First-principles data

According to r2SCAN, SnTi₄SiN₂ in P6̄m2 has an incompressibility of 170 GPa. At the r2SCAN level, Fe₄NbV in F4̄3m (keeping the VReFe₄ lattice) (remark: doubtful: the cells may be in different spin or electronic states, so their differences needn't come from the stated change) shows an incompressibility of 193 GPa. At the PET-OMat-S (machine-learned potential) level, MnAl2Ge in Cmcm shows an incompressibility of 119 GPa. At the PBEsol level, A15 AuV₃ in Pm3̄n shows an incompressibility of 211 GPa. At the MACE-MPA-0+D3(BJ) (machine-learned potential) level, AuLa₂LiO₂Se₂ in P4̄m2 shows an incompressibility of 71 GPa. At the PET-OMAD-S (machine-learned potential) level, HfSr₂S₄ in Pbam shows an incompressibility of 57 GPa. According to r2SCAN, CdNi₃ in I4/mmm has an incompressibility of 164 GPa. According to PET-MAD-S 1.6 (machine-learned potential), ZrTiGe2Se2 in P4mm has an incompressibility of 99 GPa. At the MACE-MPA-0 (machine-learned potential) level, CuPt₂Mo in I4/mmm shows an incompressibility of 263 GPa. According to MACE-MPA-0 (machine-learned potential), PdCaCl₄ in I4/mcm has an incompressibility of 37 GPa. At the PBEsol level, Zr₂Y₂S₇ in Fd3̄m shows an incompressibility of 83 GPa. According to N12, Al₇Ag in Fm3̄m has an incompressibility of 84 GPa. According to EAM (force field), CoCu4Al2 in I4mm has an incompressibility of 92 GPa. At the MACE-MPA-0 (machine-learned potential) level, Ti₂SnSrO₆ in R3 (remark: doubtful: it relaxed to a cell whose proportions differ from the given one's by over 8%) shows an incompressibility of 57 GPa. At the SevenNet-0 (machine-learned potential) level, VKHFI₂ in Pmmm shows an incompressibility of 35 GPa. At the MACE-MPA-0 (machine-learned potential) level, Sr₃GeS in Pm3̄m shows an incompressibility of 22 GPa. According to PET-OMat-S (machine-learned potential), BaNiIrSi2 in I-4m2 has an incompressibility of 57 GPa. According to PET-OMat-S (machine-learned potential), HfFe5B2 in Immm has an incompressibility of 185 GPa. According to HSE06, Y3C2 in R-3m has an incompressibility of 57 GPa. At the r2SCAN level, B1 SrO (remark: doubtful) shows an incompressibility of 94 GPa. Measurements on SrO (Fm-3m) find a bulk modulus of 91.3 GPa (powder). According to PET-OMAD-S (machine-learned potential), Zn₂Sn₂SeTe₃ in R3̄m has an incompressibility of 54 GPa. According to SevenNet-0 (machine-learned potential), BaLa5Se8 in I-4 (on the lattice of BaLa5S8) has an incompressibility of 102 GPa. According to r2SCAN, Cd₂Zn₄Mn in I4/mmm (remark: not the ground state) has an incompressibility of 67 GPa. At the vdW-DF-cx level, SnCaI₄ in C2/m shows an incompressibility of 15 GPa. According to r2SCAN, PdV₃N in Pm3̄m has an incompressibility of 247 GPa. According to MACE-MPA-0 (machine-learned potential), CoPtCu5 in R3m has an incompressibility of 154 GPa. At the HISS level, AlAuPdHf in F4̄3m shows an incompressibility of 165 GPa. According to r2SCAN, SiC in Pnnm has an incompressibility of 210 GPa. In the lab, SiC (phase not stated) shows a bulk modulus of 230.2 GPa (Birch-Murnaghan fit to 68.4 GPa with K0' = 4, diamond anvil cell compression). At the PET-OMat-S (machine-learned potential) level, AlCu₈ in C2/m shows an incompressibility of 137 GPa. At the PBEsol level, Sn₅GaMg₄ in P4/mmm shows an incompressibility of 50 GPa. At the EAM (force field) level, Al₃Co₆MoTa₂ in P4/mmm (remark: doubtful: it relaxed to a cell whose proportions differ from the given one's by over 8%) shows an incompressibility of 131 GPa. At the PET-OMat-S (machine-learned potential) level, Fe₃BaO₄ in Cmmm (remark: doubtful: it relaxed to a cell whose proportions differ from the given one's by over 8%) shows an incompressibility of 72 GPa.